DFT results

Crystal  Space group  Case  Theory  Remark  Result  measured
L12 WCo3  -  -  PET-OMat-S (machine-learned potential)  -  bulk modulus 255 GPa  -
K4CuCrS4  I222  +1% biaxial strain in the (001) plane  LDA  -  volume per atom 24 A^3/atom  -
Bi2SSeTe  P2_1/m, no. 11  -  HSE06  doubtful: it includes the strain energy of another functional's geometry  energy measured from that of the R3m ordering with an unlike-pair fraction of 100% -1.280 meV/atom  -
InB2N2P  Cm, no. 8  -  PBEsol  -  E_f -0.2 eV atom⁻¹  -
Li2Pt7Pd7  Cm, no. 8  biaxial ε∥ = +1.6%, (010) plane  PBE  -  volume per atom 15 A^3/atom  -
La2PbSnO6  P4/mmm  -  r2SCAN  -  E_f -2.1 eV atom⁻¹  -
Zn3SeTe2  P-3m1, no. 164  -  MS2  -  near-Fermi-level density of states (DOS, window half-width ≈ 0.2 eV) 0.390 states/eV per atom  -
In4GaSb5  Imm2, no. 44  -2.4% uniaxial deformation along [001]  PET-OMAD-S (machine-learned potential)  -  volume per atom 33 A^3/atom  -
Ge5C7  P3m1  -  GFN1-xTB (tight binding)  -  arithmetic mean of the Voigt and Reuss shear moduli 42.06 GPa; isotropic Young's modulus in the Voigt–Reuss–Hill (VRH) scheme 108.5 GPa; C11 291.2 GPa; C12 111.5 GPa; C13 13.33 GPa; C33 87.19 GPa  -
Ta3VO10  Amm2  -  PBEsol  -  volume per atom 16 A^3/atom  -
V2AlO4  Imma  -  LAK  -  near-Fermi-level density of states (DOS, window half-width ≈ 0.4 eV) 0.233 states/eV per atom; degree of spin polarisation around EF 99.98 %; largest local magnetic moment (spin contribution) 2.340 μB  -
L1₁-ordered CuPt  -  -  LAK  -  E_f -0.2 eV atom⁻¹  -
Ru2CoAgAl4  R-3m  -  SevenNet-0 (machine-learned potential)  without LO-TO splitting  ω_max(Γ) 312 cm-1  -
Ba3Mg2Bi3  P-4m2, no. 115  -  PBE  -  near-Fermi-level density of states (DOS, window half-width ≈ 0.2 eV) 0.390 states/eV per atom  -
In2SeS  R3m  +0.75% uniaxial strain along [0001]  LDA  -  computed Eg^dir 0.445 eV  -
La2NiSnO6  P2_1/c, no. 14  biaxial ε∥ = +1.5%, (001) plane  r2SCANh  -  largest local magnetic moment (spin contribution) 1.708 μB  -
NiAs  Cmc2_1, no. 36  -  PBEsol  -  volume per atom 14 A^3/atom  volume = 14.27 Å³/atom (diffraction)
GaBNAs  R3m, no. 160  -  PET-MAD-S 1.6 (machine-learned potential)  without LO-TO splitting  ω_max(Γ) 881 cm-1  -
TaZrC2  R-3m, no. 166  with the lattice vectors of TaNbC2  PBEsol  without LO-TO splitting  ω_max(Γ) 754 cm-1  -
KB12Si  P4/mmm, no. 123  -  SevenNet-l3i5 (machine-learned potential)  -  lowest zone-center optical phonon frequency (negative if imaginary) -274.4 cm-1  -
SnWO5  Pmn2_1, no. 31  -  PBE  -  computed band-gap energy 0.9 eV  -
AlGa3O6  R3, no. 146  biaxial ε∥ = +1.6%, (10-10) plane  PBEsol  -  computed Eg^dir 3.200 eV  Al0.5Ga1.5O3 (alloy, monoclinic beta, C2/m): band gap = 5.15 eV (film, XPS energy loss onset)
FeSi  P213  on the lattice of RuSi  PBE  -  lowest zone-center optical phonon frequency (negative if imaginary) 149.7 cm-1  -
trigonal Te  P3_221, no. 154  -  r2SCAN  -  volume per atom 36 A^3/atom  volume = 33.94 Å³/atom (diffraction)